{"compound": "GeGa2Te4", "space_group": "R-3m", "method": "r2SCAN+D3(BJ)", "theoretical density [g/cm^3]": 6.308, "average nearest-neighbour interatomic distance [Å]": 2.742, "lattice parameter a [Å]": 3.936, "c lattice constant [Å]": 42.53, "average Ga-site bond length (3 nearest neighbors) [Å]": 2.681}
{"compound": "PbSiBi2", "space_group": "R3m", "system": "at 2 GPa", "method": "rVV10", "theoretical density [g/cm^3]": 9.256, "average nearest-neighbour interatomic distance [Å]": 3.067, "mean distance between the Bi site and its first-shell neighbors [Å]": 3.020}
{"compound": "bct tin", "space_group": "I4/mmm", "system": "I4/mmm before relaxation", "method": "DFT-PBEsol", "theoretical density [g/cm^3]": 7.523, "average nearest-neighbour interatomic distance [Å]": 3.249, "lattice parameter a [Å]": 3.878, "c lattice constant [Å]": 3.484, "shortest Sn–X distance (X any atom) [Å]": 3.249, "lab value": "a = 3.182, c = 5.831 Å (diffraction); Sn (body-centred tetragonal, I41/amd): density 7.28 g/cm³"}
{"compound": "TaVMo", "space_group": "P3m1", "method": "DFT-PBE", "theoretical density [g/cm^3]": 11.43, "average nearest-neighbour interatomic distance [Å]": 2.694, "lattice parameter a [Å]": 4.415, "c lattice constant [Å]": 2.821, "average V-site bond length (8 nearest neighbors) [Å]": 2.747}